DFT results

When Sn3GeSi2N8 (Pm) is calculated with PBE0@PBE, the theoretical band gap is 3.2 eV.
We ran HSE06 on Pb3ZrRu2O9 (Cmmm) and found that its theoretical band gap is 0.0 eV.
We ran r2SCAN on Pb3HfTi2O9 (Pmm2) and found that its theoretical band gap is 2.4 eV.
When SnSSe (No. 5) is calculated with revPBE+D3, the theoretical band gap is 0.7 eV. Experiment gives SnSSe (alloy, P-3m1) a band gap of 1.59 eV (nanostructure, diffuse reflectance).
When Heusler TaRu2Al (Fm-3m) (at 10 GPa) is calculated with PBE, the theoretical band gap is 0.0 eV.
We ran LDA on 4H-SiC (No. 186) and found that its theoretical band gap is 2.2 eV. Measurements on it find a band gap of 3.26 eV (4H polytype).
When MgCdSTe (No. 156) (+2% biaxial strain in the (0001) plane) is calculated with HSE06, the theoretical band gap is 1.6 eV.
When NbS<sub>2</sub>Cl<sub>2</sub> (No. 12) (-0.8% uniaxial strain along [100]) is calculated with LDA, the theoretical band gap is 1.0 eV. In the lab, unstrained NbS2Cl2 (C2/m) shows a band gap of 1.89 eV (single crystal, 298 K, indirect, optical absorption).
We ran HSE06 on CrI2 (P21) and found that its theoretical band gap is 2.3 eV.
We ran LDA on IrMoO<sub>4</sub> (No. 65) (at 5 GPa) (remark: not the ground state) and found that its theoretical band gap is 0.0 eV.
We ran PBEsol on CsReN<sub>2</sub>F<sub>2</sub> (No. 15) (+2% uniaxial strain along [100], other dimensions held) and found that its theoretical band gap is 1.1 eV.
When PtGe (No. 186) is calculated with MS2, the theoretical band gap is 0.0 eV. Experiment gives PtGe (phase not stated) a band gap of 0 eV (a metal, no gap).
When YZnGaO4 (R3m) is calculated with HSE06, the theoretical band gap is 4.1 eV.
We ran B3LYP on KCuZrS<sub>3</sub> (No. 63) and found that its theoretical band gap is 1.9 eV. As measured, KCuZrS3 (Cmcm) has an optical gap of 1.4 eV (at an unstated temperature, by diffuse reflectance, on a powder).
We ran PBEsol on cubic PbTiO<sub>3</sub> (No. 221) (at 2.5 GPa) and found that its theoretical band gap is 1.6 eV.
We ran PBE0@PBE on ordered InSe<sub>0.5</sub>S<sub>0.5</sub> (No. 156) (at 1.5 GPa) and found that its theoretical band gap is 1.9 eV.
When ordered CdSe<sub>0.5</sub>Te<sub>0.5</sub> (No. 156) (+3% biaxial strain in the (0001) plane) is calculated with GLLB-SC, the theoretical band gap is 0.8 eV.
We ran PW91 on WAl<sub>2</sub> (No. 225) and found that its theoretical band gap is 0.0 eV.
When ScVSi<sub>2</sub> (No. 31) (+2% biaxial strain in the (001) plane) is calculated with PBE, the theoretical band gap is 0.0 eV.
When rutile GeO<sub>2</sub> (No. 136) is calculated with GW (G0W0@PBE), the theoretical band gap is 3.6 eV. Measurements on it find a band gap of 4.6 eV (rutile, single crystal, spectroscopic ellipsometry).
When ordered In<sub>0.5</sub>Al<sub>0.5</sub> (No. 221) is calculated with PBEsol+SOC, the theoretical band gap is 0.0 eV.
We ran PBE on ordered Ga<sub>0.5</sub>Al<sub>1.5</sub>O<sub>3</sub> (No. 148) and found that its theoretical band gap is 4.5 eV. Experiment gives Ga0.5Al1.5O3 (alloy, R-3c) a band gap of 7.88 eV (film, XPS energy-loss onset).
We ran HSEsol on orthorhombic perovskite BaTiO<sub>3</sub> (-4.5% biaxial strain in the (010) plane) and found that its theoretical band gap is 3.6 eV. As measured, unstrained BaTiO3 (tetragonal perovskite) has a band gap of 3.2 eV (approximate value).
When ordered Hf<sub>0.25</sub>Ti<sub>0.75</sub> (No. 123) (+4.5% shear strain between [110] and [001]) is calculated with PBE, the theoretical band gap is 0.0 eV.
We ran HSE06@PBE on Sn<sub>2</sub>Ge<sub>2</sub>SSe<sub>3</sub> (No. 6) (+5.4% shear strain between [010] and [001]) and found that its theoretical band gap is 1.1 eV.
We ran HSE06 on ScGe<sub>2</sub>SbSe<sub>5</sub> (No. 156) (+3% uniaxial strain along [1-100]) and found that its theoretical band gap is 1.0 eV.
When ordered In<sub>0.5</sub>Al<sub>0.5</sub>N (No. 156) (+1.5% biaxial strain in the (0001) plane, other dimensions held) is calculated with HSE06@PBE, the theoretical band gap is 2.1 eV. As measured, In0.5Al0.5N (alloy, wurtzite, P63mc) has an optical gap of 2.56 eV (film, sputtered on sapphire, degenerate n-type 10^20-10^21 cm-3, Burstein-Moss shifted).
We ran BLYP on Pb<sub>3</sub>F<sub>5</sub>Br (No. 36) (at 4.5 GPa) and found that its theoretical band gap is 3.6 eV.
We ran LDA on MgSnO<sub>3</sub> (No. 155) (-2.4% uniaxial strain along [11-20]) and found that its theoretical band gap is 2.5 eV. Experimentally, MgSnO3 (phase not stated) has an optical gap of 3.38 eV (film, direct allowed, spray-deposited from 1:1 Mg:Sn solution, annealed at 500 C, Tauc plot).
We ran LDA on TiSi<sub>2</sub>O<sub>6</sub> (No. 5) and found that its theoretical band gap is 4.3 eV.
We ran PBE on Cs2PdC2 (P-3m1) and found that its theoretical band gap is 1.7 eV.
When Nb2WCN2 (P3m1) (-0.8% [0001] uniaxial strain) is calculated with revTPSS, the theoretical band gap is 0.0 eV.